DFT results

[PBEsol] TiVB2 (Amm2): volume = 9.6 Å³/atom
[CHGNet 0.3.0 (machine-learned potential)] BaMoV₂O₈ (#164): volume = 17.0 Å³/atom
[HSE06] rock-salt CdS (Fm-3m), at 7.5 GPa: volume = 18.8 Å³/atom; vs experimental value: CdS (F-43m) at ambient pressure: volume = 24.81 Å³/atom (diffraction)
[PET-OMAD-S (machine-learned potential)] CaAgSb (#62), +0.5% biaxial strain in the (001) plane: volume = 24.1 Å³/atom; vs experimental value: unstrained CaAgSb (Pnma): volume = 24.75 Å³/atom (diffraction)
[r2SCAN] Al₃NbW₂Ag₂ (#25), at 3 GPa: volume = 15.8 Å³/atom
[r2SCAN] NaCaP (#216): volume = 25.8 Å³/atom
[MACE-MPA-0+D3(BJ) (machine-learned potential)] monosilane (SiH₄) (#15), at 4 GPa (remark: doubtful: it relaxed to a cell whose proportions differ from the given one's by over 8%): volume = 9.3 Å³/atom
[r2SCAN] Ba₂Zr₂N₅ (#123): volume = 17.7 Å³/atom